Computed values

YZrNi$_8$B$_2$ in P6/mmm by derived from r2SCAN, and from the RPA on the lowest face (on RPBE's orbitals, with r2SCAN's relaxation) -> Gb/γ$_s$ with b the interatomic spacing and γ$_s$ from the RPA 8.7
wolframite-type manganese(II) tungstate by r2SCAN+U -> K$_0$ 139 GPa; vs experimental value: bulk modulus 131 GPa (single crystal, high-pressure single-crystal diffraction of Macavei and Schulz)
anatase-type ZrO2 in I41/amd by r2SCAN meta-GGA -> self-trapped hole level depth 1.86 eV, STH binding energy 0.668 eV
H-LaBO$_3$ by HSE06 hybrid DFT -> average volume per atom 13 A^3/atom; vs experimental value: volume 12.86 Å³/atom (diffraction)
FeIn11Mo12O48 in Cmmm by r2SCAN+U (remark: the magnetic order is undecided) -> maximum local magnetic moment 4.03 μB, saturation magnetization 0.09 T, energetic preference for ferromagnetism over the lowest-lying alternative ordering -8 meV per magnetic atom
cubic double perovskite Ba$_2$MgWO$_6$ by r2SCAN meta-GGA -> ε$_∞$ (r2SCAN) 4.22
ordered Ta$_{0.5}$Nb$_{2.5}$C$_2$ in C2/m, isolated O solute atom by r2SCAN meta-GGA -> E$_{sol}$(O_C) -3.58 eV, C-site substitutional solution enthalpy of O at solute saturation 0.59 eV, change in supercell volume on replacing one carbon atom with oxygen -0.7 Å³
wolframite-type MnMoO$_4$ by r2SCAN+U -> lowest antisite pair formation energy 2.39 eV
PrNiIn (11-21) surface in P-62m by r2SCAN meta-GGA (remark: on the PrNi side of (11−21), S next to Ni and Pr, H to Pr) -> E$_a$(H$_2$S* dissociation, r2SCAN) 0.09 eV, E$_{TS}$ for H$_2$S dissociation in r2SCAN -0.74 eV
ZnSe by r2SCAN+rVV10 -> E$_b$ (hydrogenic donor) 20.9 meV, orbit radius of a donor electron in the hydrogenic model 37.1 Å, ε$_{static}$ (point-charge screening) 9.3
ZrMoAl in Cmcm by r2SCAN meta-GGA -> modulus of elasticity in shear 75 GPa, Young's modulus (Y) 193 GPa
Ir3Ge7 in Im-3m, (110) surface by r2SCAN meta-GGA -> WF 4.5 eV
Cr3Si-type Nb$_3$Sb (100) surface by r2SCAN meta-GGA -> surface formation energy 2.2 J m-2
BaAu$_2$Bi$_2$ in P2$_1$/m, neutral bismuth monovacancy (V$_{Bi}$) by r2SCAN+rVV10 -> change in total cell magnetization due to one vacancy 0.00 μB
BaLaCuSe$_3$ in Pnma, neutral selenium monovacancy (V$_{Se}$) by r2SCAN+rVV10 -> change in total cell magnetization due to one vacancy 0.00 μB
YZr$_2$N$_3$ in I4/mmm, cobalt at an interstitial site (Co$_{i}$) by r2SCAN meta-GGA -> E$_b$ of one added Co atom -4.71 eV, lattice volume expansion due to a single cobalt interstitial 16.6 Å³, ΔM$_{tot}$ of the cell on adding one Co atom 0.00 μB
LaScSi$_3$ (131) surface in Cmcm by r2SCAN+rVV10 -> surface formation energy 1.0 J m-2
Tl$_2$Te$_3$O$_7$ in P-1 by r2SCAN meta-GGA -> K$_0$ 24 GPa
chalcopyrite CuBS$_2$ by HSE06+D3 -> E$_f$ -0.5 eV atom⁻¹
PbCrO(BO$_3$) in Pnma, (101)-oriented surface by r2SCAN+rVV10 -> VBM depth below vacuum (semi-local functional) 4.89 eV, χ (semilocal DFT) 2.85 eV
PdPb$_2$ in I4/mcm by r2SCAN meta-GGA -> K$_0$ 74 GPa
BaAgP in P6$_3$/mmc by r2SCAN+rVV10 -> modulus of elasticity in shear 37 GPa, Young's modulus (Y) 93 GPa
MoRe2Se4 in P1 by r2SCAN+rVV10 -> E$_f$ -0.5 eV atom⁻¹
MgGa2Te4 in P-3m1 by HSE06+D3 -> E$_f$ -0.5 eV atom⁻¹